DFT results

Formula & Symmetry & Case & Method & Result & measured \\
\hline
C49 titanium disilicide & - & (001) surface, 5.4 Å film & DFT-PBE & density of states within about 0.2 eV of the Fermi level 0.517 states/eV per atom & - \\
cubic CsRbAgSbCl6 & #216 & - & PET-OMAD-S+D3(BJ) (machine-learned potential) & bulk modulus 33 GPa & - \\
MoVSSe3 & P3m1 & neutral V-on-Mo antisite, 24-atom cell & PBE+D3(BJ) & density of states within about 0.4 eV of the Fermi level 0.459 states/eV per atom; spin polarisation near the Fermi level -18.90 %; net spin moment of the cell 3.206 μB; largest spin moment on one atom 0.752 μB & - \\
monoclinic Ge5STe4 & #8 & - & PET-OMat-S (machine-learned potential) & energy of formation -0.11 eV per atom & - \\
orthorhombic Ag2GeS3 & #36 & (010) surface, 10.4 Å film & DFT-PBEsol & ionization potential 5.58 eV & - \\
tetragonal scandium indium nitride (ScInN2) & #123 & - & PET-MAD-S 1.6 (machine-learned potential) & bulk modulus 195 GPa & - \\
WMo5 & C2/m & (100) surface, 11.5 Å film & DFT (r2SCAN) & density of states within about 0.2 eV of the Fermi level 0.688 states/eV per atom & - \\
trigonal indium gallium phosphide (InGaP2) & #156 & (11-20) surface, 4.0 Å film & DFT-PBEsol & mean distance to the nearest neighbour 2.339 Å; distance between the film's outermost nuclei 2.629 Å; shortest distance between two atoms 2.289 Å & - \\
InGaSSe & P63mc & sheet, 2 layers & HSE06@PBE & computed band gap 1.98 eV & - \\
tetragonal Sr5Si2Se & #123 & - & PET-MAD-S 1.6 (machine-learned potential) & shear modulus (Hill average) 9.72 GPa; Young's modulus (Hill average) 26.41 GPa; elastic constant C11 34.19 GPa; elastic constant C12 33.30 GPa; elastic constant C13 19.39 GPa; elastic constant C33 71.44 GPa & - \\
trigonal Sn3S5Se & #156 & - & PBE+D3(BJ) & energy of formation -0.50 eV per atom & - \\
indium phosphide (InP) & - & (110) surface, 6.2 Å film & WC & ionization potential 5.21 eV & ionisation energy 5.85 eV ((110) face, photoemission) \\